First-principles data

Q: What does GGA-PBE give for YSeH (P-6m2) (+1.5% biaxial strain in the (0001) plane, other dimensions held)?
A: The frequency of the lowest Γ-point optical mode (negative values denote imaginary frequencies) is 171.5 cm^-1, the mean high-frequency relative permittivity is 8.739 and the n_∞ (orientational average) is 2.956.

Q: What does PET-OMAD-S (machine-learned potential) give for Sn3Ge3N8 (R-3m, #166)?
A: The bulk modulus is 198 GPa.

Q: What does SevenNet-l3i5 (machine-learned potential) give for ThAsSe (P4/nmm, #129) (remark: without LO-TO splitting)?
A: The highest optical phonon frequency at Γ is 177 cm^-1.

Task: estimate the r²SCAN result for Ba2ZrTiO6 (P4/mmm) (+1.5% uniaxial strain along [110]) (remark: doubtful).
Answer: harmonic average of the effective mass of holes over crystal directions 1.343 m_e

Task: estimate the r2SCAN+D3(BJ)+SOC result for AlBNAs (P-6m2, #187).
Answer: calculated minimum vertical band gap 0.547 eV

Q: What does GFN1-xTB (tight binding) give for WSSe (P-3m1, #164) (+1.2% (0001) biaxial strain)?
A: The calculated bandgap is 1.5 eV.
Experimentally, WSSe (P3m1) has an optical gap of 1.84 eV (film, 1 layer, photoluminescence band centre).

Task: estimate the GGA-PBE result for MnPdCo2 (P4mm) (+1.5% uniaxial strain along [001]).
Answer: lattice parameter along the a axis 2.768 Å, lattice parameter c 13.29 Å, ρ 9.102 g/cm³, average nearest-neighbor distance 2.521 Å, shortest Co nearest-neighbour distance 2.418 Å and largest Co–ligand distance in the first coordination shell 2.970 Å

Task: estimate the GGA-PBEsol result for the calcium zinc phosphide CaZn2P2 (P-3m1, #164) (-1% (0001) biaxial strain).
Answer: lattice parameter along the a axis 3.947 Å, lattice parameter c 6.771 Å, ρ 4.232 g/cm³, average nearest-neighbor distance 2.489 Å, shortest Ca nearest-neighbour distance 2.886 Å and largest Ca–ligand distance in the first coordination shell 2.886 Å
In the lab, unstrained CaZn2P2 (CaAl2Si2 type, P-3m1) shows a = 4.038, c = 6.836 Å (X-ray diffraction).

Q: What does PET-OMat-S (machine-learned potential) give for the cesium iron zirconium fluoride Cs2Fe3ZrF12 (R-3m, #166)?
A: The volume is 18 Å3/atom.

Q: What does r2SCAN+D3(BJ)-ATM give for the aluminum nitride AlN (shear strain of +1.2% between the [0001] and [1-100] directions)?
A: The energy relative to the unstrained structure is 0.575 meV/atom and the σ_shear is 1.484 GPa.

Q: What does RPBE give for the indium aluminum nitride In3AlN4 (R3m, #160)?
A: The volume is 15 Å3/atom.

Q: What does DFT-LDA give for ScAlN2 (P4/mmm)?
A: The E_f is -1.9 eV/atom.